Computed values

WCrS2Se2 (P3m1) by DFT-LDA => computed energy of the lowest unoccupied state relative to the highest occupied state 0.025 eV
wurtzite zinc(II) oxide (P6<sub>3</sub>mc, #186), neutral interstitial O (O<sub>i</sub>), 36-atom cell, O-rich growth conditions by revPBE (remark: doubtful: it includes the strain energy of another functional's geometry) => formation energy E<sub>f</sub> 2.66 eV
Ga<sub>3</sub>InS<sub>2</sub>Se<sub>2</sub> (P3m1, #156), Cl substituting for S (ClS) (next to 3 In), 1/8 substitution by DFT-LDA (remark: doubtful: it includes the strain energy of another functional's geometry) => substitution energy 0.55 eV
Li4NH (I41/a), (110) surface, 3.4 Å film by HSE06@PBE => EA 1.34 eV
HfSe<sub>6</sub>Zr<sub>2</sub> (R-3, #148), isolated sheet, 2-layer-thick film by DFT (PBE) => m<sub>e</sub>* 0.37 mₑ
PtS<sub>2</sub>Se<sub>2</sub>Sn (Pm, #6), isolated sheet, 2-layer-thick film by r2SCAN meta-GGA => computed VBM–CBM gap 0.87 eV
elemental silver (Ag), (001) slab, about 10 Å thick, with iron in place of the outermost silver by DFT (PBEsol) => E<sub>vac</sub> − E<sub>F</sub> 4.22 eV
(100) orthorhombic copper germanium selenide surface, film thickness 6.0 Å by DFT (PBEsol) => surface energy σ 0.39 J/m²
GeSi<sub>3</sub>Ti<sub>2</sub> (C2, #5), Hf substituting for Ti (HfTi) (next to 3 Ge and 7 Si), 1/12 substitution by r2SCAN meta-GGA => DOS within ~0.4 eV of E<sub>F</sub> 0.332 states/eV per atom
8H-ZnS (P63mc) by HSE06@PBE => computed largest eigenvalue gap in the neighborhood of the Fermi level 3.450 eV, computed energy of the lowest unoccupied state relative to the highest occupied state 3.450 eV; vs experiment: band gap 3.83 eV (8H)
Ge<sub>2</sub>SSe (Pmc2<sub>1</sub>, #26), isolated sheet, layer number N = 1 by HSE06@PBE => computed VBM–CBM gap 1.83 eV; vs experiment: bulk Ge2SSe (alloy, Pnma): band gap 1.28 eV (optical absorption)
HfGeO4 (Cmmm) by DFT (PBE) => atomic volume 11.3 Å^3/atom; vs experiment: HfGeO4 (I41/a): volume 10.34 Å³/atom (diffraction)
Al<sub>2</sub>GaInN<sub>4</sub> (P-42m, #111) by DFT (PBE) => a-axis length 4.599 Å, lattice parameter c 4.593 Å
orthorhombic nickel monosilicide (Pnma, #62), As substituting for Si (AsSi), 1/16 substitution by r2SCAN meta-GGA => substitution energy 0.73 eV
(110) AuLuSn surface (F-43m, #216), film thickness 7.0 Å by DFT (PBEsol) => surface energy σ 1.41 J/m²
AIS (AgInS<sub>2</sub>) (P3m1, #156), (11-20) facet, film thickness 6.1 Å by DFT-LDA => valence band maximum below the vacuum level 5.61 eV
L12 Au<sub>3</sub>Pt by r2SCAN meta-GGA => DOS within ~0.4 eV of E<sub>F</sub> 0.410 states/eV per atom, enthalpy of mixing ΔH<sub>mix</sub> with respect to pure Fm-3m platinum and Fm-3m gold 30.37 meV atom⁻¹
(11-20) AlN<sub>4</sub>Sc<sub>3</sub> surface (R-3m, #166), film thickness 4.7 Å by DFT (PBE) => EA 3.35 eV
(111) Ag<sub>3</sub>Pt surface (Pm-3m, #221), film thickness 4.6 Å by PET-OMat-S (machine-learned potential) => surface energy σ 0.94 J/m²
GeSi (R-3m, #166) by GFN1-xTB (tight binding) => computed energy of the lowest unoccupied state relative to the highest occupied state 0.116 eV
CHf<sub>2</sub>N<sub>2</sub>Ti (I4mm, #107) by DFT (PBEsol) => a-axis length 3.157 Å, lattice parameter c 13.34 Å
Mn<sub>2</sub>O<sub>6</sub>SnZr (R3, #146) by rigid-ion Morse (force field) (remark: not the ground state) => atomic volume 12.1 Å^3/atom
Pb2MoWO8 (I-4) by DFT (PBEsol) => hole conductivity effective mass (directional harmonic mean) 1.366 mₑ, max. Γ phonon freq. (computed cell) 896.0 cm-1, energy relative to the composition-weighted average of PbWO<sub>4</sub> and PbMoO<sub>4</sub> in their I41/a forms 0.193 meV atom⁻¹
Ga<sub>3</sub>InS<sub>4</sub> (P3m1, #156), As substituting for S (AsS) (site 2 of 4), 1/16 substitution by r²SCAN+rVV10 => computed largest eigenvalue gap in the neighborhood of the Fermi level 1.164 eV, computed energy of the lowest unoccupied state relative to the highest occupied state 0.000 eV